NbTiVSi6 (Fmm2) by N12 → mean density of states in a window of roughly ±0.2 eV centred on EF 0.484 states/eV per atom
cubic Nb3Zn (Pm-3m, cubic) by r2SCAN → mean density of states in a window of roughly ±0.2 eV centred on EF 1.256 states/eV per atom, direction-averaged ωp 6.412 eV, ρ0λ averaged over transport directions 6.008 10⁻¹⁶ Ω m²
Y3PdAg2 (P4/mmm), at 1.5 GPa by PBEsol → mean density of states in a window of roughly ±0.2 eV centred on EF 0.718 states/eV per atom
rhombohedral Lu2N (R-3m, rhombohedral) by mBEEF → mean density of states in a window of roughly ±0.2 eV centred on EF 0.585 states/eV per atom, average Fermi velocity 3.841 10⁵ m/s
1T-PdSe2 by rVV10 → mean density of states in a window of roughly ±0.2 eV centred on EF 0.431 states/eV per atom, average Fermi velocity 5.280 10⁵ m/s
cubic MgHfAuZn (F-43m, cubic) by r2SCAN → mean density of states in a window of roughly ±0.2 eV centred on EF 0.347 states/eV per atom, average Fermi velocity 7.072 10⁵ m/s
tetragonal Hf4Mn (I4/m, tetragonal) by LDA → mean density of states in a window of roughly ±0.2 eV centred on EF 0.989 states/eV per atom
tetragonal ScCu2NiB (P4/mmm, tetragonal), at the lattice parameters of ScIr2NiB by r2SCAN → mean density of states in a window of roughly ±0.2 eV centred on EF 0.529 states/eV per atom, maximum atom-resolved spin moment 0.000 Bohr magnetons
orthorhombic ZrNb5 (Cmmm, orthorhombic) by HSE06 → mean density of states in a window of roughly ±0.2 eV centred on EF 1.238 states/eV per atom
trigonal Ta3Zr2CN4 (P3m1, trigonal), at the lattice parameters of Ta3Nb2CN4 by HSE06 → mean density of states in a window of roughly ±0.2 eV centred on EF 0.379 states/eV per atom
hexagonal Y3PtGa3Si2 (P-62m, hexagonal) by WC → mean density of states in a window of roughly ±0.2 eV centred on EF 0.442 states/eV per atom
orthorhombic TiVGaAl (Pmmm, orthorhombic) by rMS-RPBEl → mean density of states in a window of roughly ±0.2 eV centred on EF 0.636 states/eV per atom, average Fermi velocity 4.064 10⁵ m/s
orthorhombic Pt3Pd (Cmmm, orthorhombic), at the lattice parameters of Pt3Cu by AM05 → mean density of states in a window of roughly ±0.2 eV centred on EF 1.707 states/eV per atom, average Fermi velocity 3.498 10⁵ m/s
orthorhombic NbCuNi6 (Cmmm, orthorhombic), 8 GPa by AM05 → mean density of states in a window of roughly ±0.2 eV centred on EF 1.013 states/eV per atom
Zr2V2CN3 (Pm) by HSE06 → mean density of states in a window of roughly ±0.2 eV centred on EF 0.214 states/eV per atom
cubic Mn3Pd (Pm-3m, cubic) by HSE06 → mean density of states in a window of roughly ±0.2 eV centred on EF 0.269 states/eV per atom, spin polarization ratio near the Fermi energy -28.58 %, maximum atom-resolved spin moment 3.833 Bohr magnetons
monoclinic Ge5C3 (Cm, monoclinic), +2% biaxial strain parallel to (001) by optB88-vdW → mean density of states in a window of roughly ±0.2 eV centred on EF 0.086 states/eV per atom
tetragonal ordered PdAl0.5Ga0.5 (P4/mmm, tetragonal) by PBEsol → mean density of states in a window of roughly ±0.2 eV centred on EF 0.333 states/eV per atom, average Fermi velocity 9.109 10⁵ m/s, G_VRH 42.19 GPa, VRH-averaged elastic modulus E 116.8 GPa, elastic stiffness constant C11 243.0 GPa, elastic stiffness constant C12 104.6 GPa
trigonal V2SiMoC4 (P3m1, trigonal), biaxially strained by -1.5% in the (0001) plane, cell otherwise fixed by PBEsol → mean density of states in a window of roughly ±0.2 eV centred on EF 0.497 states/eV per atom, strain energy 7.349 meV/atom, direction-averaged in-plane stress σip (positive for tension) -7.159 GPa
orthorhombic Y2AgSn (Amm2, orthorhombic) by MS-PBEl → mean density of states in a window of roughly ±0.2 eV centred on EF 0.709 states/eV per atom, average Fermi velocity 2.987 10⁵ m/s
B1 ZrN, ε_[001] = -2.4%, uniaxial by PBEsol → mean density of states in a window of roughly ±0.2 eV centred on EF 0.318 states/eV per atom, average Fermi velocity 10.37 10⁵ m/s, direction-averaged ωp 9.009 eV, free-carrier plasma energy in the ab plane 8.931 eV, Drude plasma frequency for light polarized along c 9.163 eV, ρ0λ averaged over transport directions 6.530 10⁻¹⁶ Ω m²; vs observed: ZrN (Fm-3m): plasma energy 7.35 eV (film, 295 K, Drude-Lorentz fit to published optical spectra), plasma energy 8.08 eV (film, Drude-Lorentz fit to a published dielectric function)
tetragonal ScTiAu4Al2 (P4/mmm, tetragonal) by HSE06 → mean density of states in a window of roughly ±0.2 eV centred on EF 0.250 states/eV per atom
B2 PdAl (Pm-3m) by r2SCAN → mean density of states in a window of roughly ±0.2 eV centred on EF 0.298 states/eV per atom, average Fermi velocity 10.49 10⁵ m/s
tetragonal Sc2AsO2 (I4/mmm, tetragonal) by r²SCAN+SOC → mean density of states in a window of roughly ±0.2 eV centred on EF 0.126 states/eV per atom
Ta2NiAl3 (R-3m) by r2SCAN → mean density of states in a window of roughly ±0.2 eV centred on EF 0.479 states/eV per atom, direction-averaged ωp 3.578 eV, free-carrier plasma energy in the ab plane 3.452 eV, Drude plasma frequency for light polarized along c 3.818 eV, ρ0λ averaged over transport directions 15.84 10⁻¹⁶ Ω m², in-plane ρλ product 16.47 10⁻¹⁶ Ω m²
tetragonal Ti5Cr (P4/mmm, tetragonal) by PBEsol+SOC → mean density of states in a window of roughly ±0.2 eV centred on EF 1.797 states/eV per atom
CaZnAgGa (F-43m) by LDA → mean density of states in a window of roughly ±0.2 eV centred on EF 0.392 states/eV per atom, average Fermi velocity 7.813 10⁵ m/s
tetragonal Zr2ReRh (P4/mmm, tetragonal) by PBEsol+SOC → mean density of states in a window of roughly ±0.2 eV centred on EF 0.320 states/eV per atom
hexagonal ScCdGa (P-6m2, hexagonal), at the lattice parameters of ScAgGa by r2SCAN → mean density of states in a window of roughly ±0.2 eV centred on EF 0.591 states/eV per atom, average Fermi velocity 5.058 10⁵ m/s, direction-averaged ωp 4.923 eV, free-carrier plasma energy in the ab plane 4.582 eV, Drude plasma frequency for light polarized along c 5.543 eV, ρ0λ averaged over transport directions 11.95 10⁻¹⁶ Ω m²
trigonal ordered PtS1.5Te0.5 (P3m1, trigonal), biaxially strained by +3% in the (0001) plane, cell otherwise fixed by rVV10 → mean density of states in a window of roughly ±0.2 eV centred on EF 0.251 states/eV per atom, strain energy 23.68 meV/atom, direction-averaged in-plane stress σip (positive for tension) 5.724 GPa
orthorhombic Cu2IrAg (Pmmm, orthorhombic), at the lattice parameters of Ru2IrAg by PBEsol → mean density of states in a window of roughly ±0.2 eV centred on EF 0.883 states/eV per atom, average Fermi velocity 3.535 10⁵ m/s, direction-averaged ωp 5.360 eV, ρ0λ averaged over transport directions 7.977 10⁻¹⁶ Ω m²
rhombohedral Y2Al2Se (R-3m, rhombohedral), at the lattice parameters of Y2Ga2Se by PBEsol → mean density of states in a window of roughly ±0.2 eV centred on EF 0.285 states/eV per atom, direction-averaged ωp 2.879 eV, free-carrier plasma energy in the ab plane 2.768 eV, Drude plasma frequency for light polarized along c 3.089 eV, ρ0λ averaged over transport directions 33.28 10⁻¹⁶ Ω m², in-plane ρλ product 35.02 10⁻¹⁶ Ω m²